{"compound": "ordered SnS1.25Se0.75", "space_group": "Cm, #8", "system": "-2.4% biaxial strain in the (001) plane, other dimensions held", "method": "HSE06@PBE", "computed direct gap E_g,dir [eV]": 1.044, "measured": "unstrained SnS1.25Se0.75 (alloy, P-3m1): optical gap 1.71 eV (300 K, piezoreflectance)"}
{"compound": "WMoS2Se2", "space_group": "Cm, #8", "system": "+3.6% uniaxial strain along [001]", "method": "GW (G₀W₀@PBEsol)", "computed direct gap E_g,dir [eV]": 1.771, "measured": "WMoS2Se2 (alloy, P63/mmc): optical gap 1.74 eV (nanostructure, UV-Vis absorbance)"}
{"compound": "TaNb2AsO10", "space_group": "Pm, #6", "method": "HSE", "computed direct gap E_g,dir [eV]": 2.248}
{"compound": "TaNbO5", "space_group": "Pmc21", "method": "DFT-LDA", "computed direct gap E_g,dir [eV]": 2.611}
{"compound": "CsAgO", "space_group": "I4/mmm, #139", "system": "+1% biaxial strain in the (001) plane", "method": "HSE", "computed direct gap E_g,dir [eV]": 2.674}
{"compound": "SnSSe", "space_group": "P3m1, #156", "method": "PBE0", "computed direct gap E_g,dir [eV]": 2.017}
{"compound": "BaCaTi2O6", "space_group": "Cmcm, #63", "system": "on the lattice of SrCaTi2O6", "method": "HSEsol", "computed direct gap E_g,dir [eV]": 3.421}
{"compound": "alpha-Si3N4", "system": "+1% biaxial strain in the (0001) plane, other dimensions held", "method": "HSE06@PBE", "computed direct gap E_g,dir [eV]": 6.043, "measured": "unstrained Si3N4 (P31c): optical gap 5.6 eV (powder, diffuse reflectance edge)"}